DFT (LDA) run on PbHgSTe [R3m] finished: volume = 32.6 Å³/atom
PET-OMat-S (machine-learned potential) run on ZrSi3O8 [Cmmm, #65] finished: volume = 9.3 Å³/atom
DFT-PBEsol run on B1 HfC, -3% strain along [001], no Poisson relaxation finished: lowest optical phonon at the zone centre (negative if imaginary) = 441.6 cm⁻¹
MACE-MPA-0 (machine-learned potential) run on Pd3Cu [I4/mmm, #139] finished: elastic constant C44 = 77.67 GPa, Poisson's ratio (Hill average) = 0.348, longitudinal speed of sound in a polycrystal = 4.425 km/s, transverse speed of sound in a polycrystal = 2.138 km/s, elastic Debye temperature = 292.0 K
DFT-PBEsol run on Pb2OS [R-3m, #166], constrained to the Ba2OS lattice finished: computed band gap = 0.17 eV
DFT-PBE run on Cd7S6Se [R3m, #160], under biaxial strain of -0.5% in the (0001) plane finished: volume = 26.4 Å³/atom
r2SCAN+D3(BJ) run on TaWS2Se2 [P3m1] finished: formation energy = -0.91 eV/atom
optB88-vdW run on ZrSnS2Se2, sheet (remark: doubtful) finished: work function = 6.07 eV
DFT-PBEsol run on LiCaCuAl [F-43m, #216] finished: volume = 17.8 Å³/atom
MACE-MPA-0+D3(BJ) (machine-learned potential) run on CaSrZr2O6 [Cmmm, #65] finished: bulk modulus = 154 GPa
DFT-PBEsol run on Ti3MoSi4 [Pmmm] finished: formation energy = -0.51 eV/atom
DFT-PBEsol run on Hf2TiVO8 [Cm, #8], under biaxial strain of -1% in the (100) plane finished: volume = 12.8 Å³/atom
HSE06@PBE run on BC2N [P2221], +1% uniaxial strain along [001] finished: computed band gap = 3.49 eV [experiment: unstrained BC2N (phase not stated): band gap = 2.0 eV]
DFT-PBE run on cubic CsPbBr3 [Pm-3m, #221] (remark: doubtful: it includes the strain energy of another functional's geometry) finished: energy relative to the Pnma structure = 17.29 meV/atom
MACE-MPA-0 (machine-learned potential) run on MgZr4O8 [R-3m, #166] finished: volume = 14.1 Å³/atom
DFT-PBEsol run on Na2Sb2TeSe3 [Pm, #6], under biaxial strain of -2% in the (001) plane finished: lowest optical phonon at the zone centre (negative if imaginary) = 41.95 cm⁻¹
PET-MAD-S 1.6 (machine-learned potential) run on GaAlAs2 [Cm, #8], ε_biax = +1.6% in the (100) plane, all other strains zero finished: energy relative to the unstrained cell = 6.097 meV/atom, mean in-plane stress, positive in tension = 2.572 GPa
PET-OMAD-S+D3(BJ) (machine-learned potential) run on InSe, isolated sheet finished: lowest optical phonon at the zone centre (negative if imaginary) = 28.10 cm⁻¹
DFT-PBEsol run on Mg2NCl [R-3m, #166], +3% shear deformation between [11-20] and [1-100] finished: mean distance to the nearest neighbour = 2.270 Å, shortest distance from Mg to its first shell of neighbours = 2.123 Å, longest distance from Mg to its first shell of neighbours = 2.170 Å
DFT-PBEsol run on hexagonal Ni2P finished: formation energy = -0.57 eV/atom [experiment: formation enthalpy = -44 kcal/mol, or -0.636 eV/atom (298 K)]
DFT-PBEsol run on RuFe [Cmmm, #65] finished: density of states within about 0.2 eV of the Fermi level = 1.362 states/eV per atom, mean Fermi velocity = 3.530 10⁵ m/s, spin polarisation near the Fermi level = 4.36 %, largest spin moment on one atom = 2.642 μB
DFT-PBE run on ErMn2Ga2Al8 [Cmcm, #63] finished: formation energy = -0.27 eV/atom
DFT (LDA) run on Pb4ICl7 [Pm, #6] finished: formation energy = -1.28 eV/atom
PET-OMat-S (machine-learned potential) run on Ti2IrPdSi4 [Pm, #6] finished: shear modulus (Hill average) = 39.22 GPa, Young's modulus (Hill average) = 108.0 GPa, Poisson's ratio (Hill average) = 0.377, longitudinal speed of sound in a polycrystal = 5.278 km/s, transverse speed of sound in a polycrystal = 2.342 km/s, elastic Debye temperature = 321.2 K
DFT-PBE run on PtNi5 [Cmmm, #65], in the ferromagnetic phase finished: formation energy = -0.04 eV/atom
DFT-PBE run on Be2LaN2Cl [P-6m2, #187] (remark: doubtful) finished: hole mass (harmonic mean over directions) = 2.117 m_e
DFT (LDA) run on SrAl4 [I4/mmm], +1.6% biaxial strain in the (100) plane finished: lowest optical phonon at the zone centre (negative if imaginary) = 60.74 cm⁻¹
rSCAN run on ZrSi5N8 [F-43m, #216] finished: computed smallest direct gap = 4.050 eV
DFT-PBEsol run on AgAu2Sn [Pmm2], +3.6% uniaxial strain along [010], other dimensions held finished: density of states within about 0.2 eV of the Fermi level = 0.298 states/eV per atom
DFT-PBE run on fcc Cr finished: volume = 11.8 Å³/atom [experiment: volume = 12.46 Å³/atom (diffraction)]
DFT (LDA) run on SiGe [P3m1, #156] finished: shear modulus (Hill average) = 57.71 GPa, Young's modulus (Hill average) = 141.5 GPa, elastic constant C11 = 171.3 GPa, elastic constant C12 = 51.14 GPa, elastic constant C13 = 35.14 GPa
DFT-PBE run on CSi3 [P-3m1, #164] finished: density of states within about 0.2 eV of the Fermi level = 0.172 states/eV per atom